Calculated properties

## HfNbO4 [R-3m], +2.4% uniaxial strain along [0001]
DFT-r2SCAN results
computed band gap Eg: 0.00 eV

## D022 tantalum trialuminide, -1% uniaxial strain along [110]
PET-OMat-S (machine-learned potential) results
V/N: 15.9 Å³ per atom
experimental value: unstrained TaAl3 (I4/mmm): volume 15.75 Å³/atom (293 K, diffraction)

## YAl3N4 [P3m1], on the lattice of ScAl3N4
DFT-PBEsol results
static relative permittivity: 10.4

## Zn6S4SeTe [P3m1]
SevenNet-0 (machine-learned potential) results
VRH shear modulus G: 23.08 GPa
E_Hill: 61.67 GPa
elastic constant C11: 95.29 GPa
elastic constant C12: 50.17 GPa
elastic constant C13: 41.45 GPa
elastic constant C33: 106.4 GPa

## ordered GaP0.5Sb0.5 [P3m1]
DFT (LDA) results
V/N: 23.6 Å³ per atom

## LiAuSb [P4222]
DFT-r2SCAN results
heat of formation: -0.27 eV per atom

## Hg2ZnS2Se [Imm2]
Stillinger-Weber (force field) results
V/N: 24.3 Å³ per atom

## TaMoS4, sheet, +4.5% biaxial strain in its plane
DFT-PBE results
DOS within ~0.2 eV of EF: 0.396 states/eV per atom
energy difference ΔE with respect to the unstrained lattice: 55.03 meV atom⁻¹
average in-plane stress (tensile positive): 5.871 N/m

## K3NbO8 [I-42m], on the lattice of Rb3NbO8
DFT-PBE results
remark: doubtful
hole effective mass (harmonic mean over directions): 5.098 mₑ

## Hf2ZrNbO8 [P-4m2], +0.5% biaxial strain in the (110) plane
DFT-PBEsol results
remark: doubtful
DOS within ~0.4 eV of EF: 0.259 states/eV per atom

## MgZr2N3Cl [P4/mmm]
MACE-MPA-0 (machine-learned potential) results
heat of formation: -1.47 eV per atom

## bismuth orthoarsenate (BiAsO4) [I-4], at 0.5 GPa
DFT-PBEsol results
unit-cell edge length a: 5.757 Å
c lattice constant: 8.054 Å
theoretical density: 4.329 g/cm³
avg. NN distance rNN: 1.800 Å
shortest As nearest-neighbour distance: 1.716 Å
d_max from As to its first coordination shell: 1.716 Å
experimental value: BiAsO4 (phase not stated) at ambient pressure: density 7.14 g/cm³

## dizinc pyrophosphate (Zn2P2O7) [C2/m], on the lattice of Zn2As2O7
HSE06@PBE results
computed band gap Eg: 4.67 eV

## GeSi4C4Sn [R3m]
DFT-PBE results
unit-cell edge length a: 3.296 Å
c lattice constant: 42.52 Å
theoretical density: 4.379 g/cm³
avg. NN distance rNN: 1.968 Å
shortest Si nearest-neighbour distance: 1.848 Å
d_max from Si to its first coordination shell: 1.993 Å

## NbWS2Se2 [P3m1], -0.8% biaxial strain in the (0001) plane
GFN1-xTB (tight binding) results
DOS within ~0.2 eV of EF: 0.753 states/eV per atom
energy difference ΔE with respect to the unstrained lattice: 1.131 meV atom⁻¹
avg. in-plane stress (+ = tension): -1.361 GPa

## RuMoN [P4/nmm], on the lattice of TaMoN
DFT-r2SCAN results
DOS within ~0.2 eV of EF: 0.857 states/eV per atom

## SnSi11 [P-4m2]
GFN1-xTB (tight binding) results
remark: doubtful: the gap is so narrow that the bands may be inverted
hole effective mass (harmonic mean over directions): 0.267 mₑ

## nickel (Ni) [Im-3m]
LDA (VWN) results
net spin moment: 0.44 μ_B/atom
experimental value: Ni (bcc, Im-3m): saturation moment per atom 0.52 μB (film under 3.5 nm thick on GaAs(001))

## gallium mononitride (GaN) [P-6m2]
PBE+D3(BJ) results
theoretical density: 6.885 g/cm³
avg. NN distance rNN: 2.166 Å
unit-cell edge length a: 2.955 Å
c lattice constant: 2.670 Å
minimum pair distance r_min around Ga sites: 2.166 Å
experimental value: GaN (wurtzite, P63mc): density 6.15 g/cm³ (300 K)

## ZnInAlO4 [Imma], +2.25% shear strain between [100] and [001]
DFT-r2SCAN results
energy difference ΔE with respect to the unstrained lattice: 1.876 meV atom⁻¹
tangential stress: 2.419 GPa

## InGaNSb [R3m], -2.4% uniaxial strain along [0001]
DFT-PBEsol results
DOS within ~0.2 eV of EF: 0.202 states/eV per atom
uniaxial tensile stress (negative in compression): -2.691 GPa

## MoSTe [R3m], +2.4% biaxial strain in the (0001) plane
vdW-DF-cx results
remark: without LO-TO splitting
maximum zone-center phonon frequency (no LO-TO splitting): 396 1/cm

## ReSTe [R3m], +1% biaxial strain in the (0001) plane
PBE+D3(BJ) results
DOS within ~0.2 eV of EF: 0.749 states/eV per atom
Fermi velocity averaged over the Fermi surface: 3.188 10⁵ m/s
energy difference ΔE with respect to the unstrained lattice: 1.504 meV atom⁻¹
avg. in-plane stress (+ = tension): 1.247 GPa

## La2FeAlO6 [R-3]
DFT-PBEsol results
remark: doubtful: it includes the strain energy of another functional's geometry
heat of formation: -2.87 eV per atom

## RuCo2NiSi4 [R-3m]
DFT-r2SCAN results
remark: doubtful: it includes the strain energy of another functional's geometry
heat of formation: -0.33 eV per atom

## KTl2CrF6 [Fm-3m]
DFT-r2SCAN results
net spin moment: 0.30 μ_B/atom

## osbornite (titanium(III) nitride)
PET-OMAD-S (machine-learned potential) results
remark: without LO-TO splitting
maximum zone-center phonon frequency (no LO-TO splitting): 534 1/cm

## Li2AuAgCd4 [R3m]
DFT-PBEsol results
heat of formation: -0.24 eV per atom

## AgCuAl [P3m1]
MACE-MPA-0 (machine-learned potential) results
heat of formation: -0.03 eV per atom

## CoCu2Al [P4mm]
PET-OMat-S (machine-learned potential) results
elastic constant C44: 103.6 GPa
νH: 0.363

## monazite-type bismuth orthophosphate [P2_1/c]
PBE+D4 results
computed band gap Eg: 3.54 eV
experimental value: band gap 3.92 eV (powder, diffuse reflectance)

## In2BSb3 [P-3m1]
PET-OMat-S (machine-learned potential) results
elastic constant C44: 6.91 GPa
νH: 0.372
aggregate compressional wave velocity VP: 2.871 km/s
transverse sound velocity vt of the polycrystalline aggregate: 1.296 km/s
Debye temperature derived from elastic moduli: 148.5 K